First-principles data

| Crystal | Space group | Case | Theory | Remark | Theoretical band gap [eV] | experimental value |
|---|---|---|---|---|---|---|
| AsVO4 | I4_1/amd | - | r2SCAN+SOC | - | 1.68 | - |
| TiSiC2 | Pmn21 | - | HSE06 | - | 1.78 | - |
| SrLa2Cu | P4mm | lattice fixed to that of SrLa2Ag | HSE03 | - | 0.00 | - |
| Cs2SrCdCl6 | Fm-3m | -0.8% biaxial strain parallel to (110) | HSE06 | - | 5.61 | - |
| MnPbO3 | R-3 | - | HSE06 | doubtful: it relaxed to a cell whose proportions differ from the given one's by over 8% | 3.13 | - |
| LaPd5P | P4/mmm | - | HSE06 | - | 0.00 | - |
| MgTiIrIn | F-43m | - | r2SCANh | - | 1.45 | - |
| BaAl2Se4 | Ama2 | - | revPBE0 | - | 4.31 | - |
| NbMn4Cd | F-43m | - | HSE06 | - | 0.00 | - |
| NbCu4 | I4/m | - | TM | - | 0.00 | - |
| SrCaPb2TeSe2S | Pm | - | HSE06 | - | 2.13 | - |
| PN2F5 | P1 | under 1.5 GPa | HSE06+D3(BJ) | - | 10.16 | - |
| BaSrAu4Ag2Zn4 | C2/m | under 3 GPa | BEEF-vdW | - | 0.00 | - |
| BaPt2Zn2 | I4/mmm | +2.25% shear strain between [100] and [001] | HSE06 | - | 0.00 | - |
| NbAl2 | P6/mmm | - | HISS+SOC | - | 0.00 | - |
| dimanganese nitride (Mn2N) | P6_3/mmc | +2.4% biaxial strain parallel to (0001) | TPSS | - | 0.00 | - |
| Sc2Si3 | Imm2 | - | HSE06 | - | 0.00 | - |
| Ga3AlPBi3 | Amm2 | - | r²SCAN | - | 0.00 | - |
| Ag2CdSiS2Se2 | Fmm2 | - | r2SCANh | - | 1.55 | - |
| CsPbCl3 | Cmcm | - | HSE06 | - | 4.15 | - |
| BaIrNiCu | R3m | -0.8% biaxial strain in the (0001) plane | HSE06 | - | 0.00 | - |
| MgBe2HgTe4 | P-42m | - | HSE06 | - | 1.60 | - |
| CaLu2AlO | P4/mmm | on the lattice of CaY2AlO | HSE12s | - | 0.00 | - |
| Pb2Br2ICl | Pm | - | DD-RSH-CAM | - | 3.88 | - |
| silver aluminium selenide (AgAlSe2) | P3m1 | lattice fixed to that of AgAlS2 | EV93 | - | 1.30 | unstrained AgAlSe2 (I-42d): band gap = 2.55 eV |
| RuAl5 | I4/mcm | lattice fixed to that of CoAl5 | HSE06 | - | 0.00 | - |
| SrRhCl6 | R-3m | - | AM05+SOC | - | 0.00 | - |
| In2AlN3 | P3m1 | -1.5% uniaxial strain along [0001] | N12 | - | 0.58 | - |
| Au5Al3 | Cmmm | - | r²SCAN | - | 0.00 | - |
| LaPtSb | F-43m | - | WC | doubtful: the gap is so narrow that the bands may be crossed or inverted | 0.05 | - |
| WMoRu6 | P-6m2 | - | r²SCAN | - | 0.00 | - |
| Pb2Nb2O7 | C2/m | - | GW (G₀W₀@r2SCAN) | doubtful: the step to a band edge, which was taken from another method's bands, may not hold here | 4.09 | - |